First-principles data

1. CsRh₈Zn₂Ga₂As₃ (P4/mmm): r2SCAN formation energy -0.57 eV per atom
2. Li3SrAlO4 (P-1): an estimate of Ce³⁺'s light (PBEsol ΔSCF and a learned potential's force constants) estimated Stokes shift of Ce³⁺ 0.21 eV, estimated width of each of Ce³⁺'s two emission bands at 300 K 182 meV
3. CaB₂C₂ (P4/mbm): r2SCAN density 2.67 g/cm³, energy above competing phases 22 meV/atom, cohesive energy 6.35 eV/atom, states at Fermi level 0.11 per eV per atom
4. wurtzite BeS (P63mc): r2SCAN volume 14.5 Å³ per atom
5. lithium barium copper arsenide (Li₃Ba₄CuAs₄) (P6₃/mmc): r2SCAN magnetic moment 0.00 μB per atom
6. Nd-Co-Al compound NdCo₂Al (C2/m): r2SCAN formation energy -0.19 eV per atom
7. MgBe₄TeSe₄ (P2₁): r2SCAN+rVV10 density 4.25 g/cm³, energy above competing phases 48 meV/atom, cohesive energy 3.98 eV/atom
8. Cs-Hf-Ta-Bi compound CsHf₂Ta₅Bi (P4/nmm): r2SCAN+rVV10 volume 24.4 Å³ per atom